DFT results

DFT (LDA) gives Ba2ZnO3 (space group #71) a computed smallest direct gap of 0.699 eV.

AM05 gives Zr3AlC2N2 (space group P3m1) a density of states within about 0.2 eV of the Fermi level of 0.240 states/eV per atom.

hybrid DFT (HSE06) predicts that NbW3 (space group #123) has a formation energy of -0.06 eV per atom.

HISS gives YRu2P2 (space group I4/mmm) a volume of 15.1 Å³ per atom.

HSE12 gives nitrogen oxychloride (NOCl) (space group #14) a computed band gap of 3.14 eV.

hybrid DFT (HSE06) gives GeSi7 (space group P-4m2) (-4.5% uniaxial strain along [001]) a computed smallest direct gap of 0.624 eV.

DFT (PBEsol) predicts that IrRhIn2 (space group #123) has a formation energy of -0.24 eV per atom.

DFT (r2SCAN) gives YSAt (space group #11) a hole mass (harmonic mean over directions) of 0.548 m_e.

hybrid DFT (HSE06) predicts that In2Ga3P3As2 (space group #160) has a computed band gap of 0.96 eV.

SevenNet-0 (machine-learned potential) predicts that Na2Cd2F4BrCl (space group #107) has an elastic constant C44 of 0.63 GPa, a Poisson's ratio (Hill average) of 0.413, a longitudinal speed of sound in a polycrystal of 2.876 km/s, a transverse speed of sound in a polycrystal of 1.107 km/s and an elastic Debye temperature of 135.2 K.

DFT (LDA) predicts that HfTiS4 (space group #15) has a computed smallest direct gap of 0.444 eV.

hybrid DFT (HSE06) predicts that BaIr (space group #166) (under 4 GPa) has a computed band gap of 0.00 eV.

DFT (LDA) predicts that Ti3WPd2 (space group #65) (under 1.5 GPa) has a computed band gap of 0.00 eV.

DFT (PBEsol) gives HgZn2Te3 (space group #156) an elastic constant C33 of 85.64 GPa, an elastic constant C44 of 17.33 GPa, a Poisson's ratio (Hill average) of 0.317, a longitudinal speed of sound in a polycrystal of 3.324 km/s, a transverse speed of sound in a polycrystal of 1.721 km/s and an elastic Debye temperature of 184.6 K.

hybrid DFT (HSE06) predicts that sodium diselenide (NaSe) (space group #2) has a volume of 28.6 Å³ per atom.

DFT (LDA) predicts that LiNbO3-type magnesium metatitanate (space group #161) (under biaxial strain of -1% in the (10-10) plane) has a volume of 9.8 Å³ per atom. Measurements on unstrained MgTiO3 (R-3) find a volume of 10.25 Å³/atom (diffraction).

PET-OMAD-S (machine-learned potential) gives WTi3C4 (space group #187) (remark: without LO-TO splitting) a highest zone-center phonon frequency of 647 cm⁻¹.

hybrid DFT (HSE06) predicts that MgCdVO4 (space group #8) has a net magnetic moment of 0.14 μB per atom.

DFT (r2SCAN) predicts that ScInN2 (space group #115) (uniaxial strain ∥ [001]: -0.75%) has a lattice constant a of 3.525 Å, a lattice constant c of 4.844 Å, a density of 5.180 g/cm³, a mean distance to the nearest neighbour of 2.122 Å, a shortest distance from N to its first shell of neighbours of 2.105 Å and a longest distance from N to its first shell of neighbours of 2.173 Å.

DFT (r2SCAN) gives CdHg3Zn4S8 (space group #156) a hole mass (harmonic mean over directions) of 0.397 m_e.

mBEEF predicts that BaBiAs (space group P21/m) has a formation energy of -0.86 eV per atom.

DFT (r2SCAN) gives manganese gallium nitride (Mn3GaN) (space group #221) a net magnetic moment of 2.09 μB per atom.

DD-RSH-CAM gives NaGe2H3O5 (space group P1) a computed smallest direct gap of 5.968 eV.

CHGNet 0.3.0 (machine-learned potential) gives InAl2BN4 (space group #111) (under biaxial strain of +2% in the (001) plane) a volume of 10.6 Å³ per atom.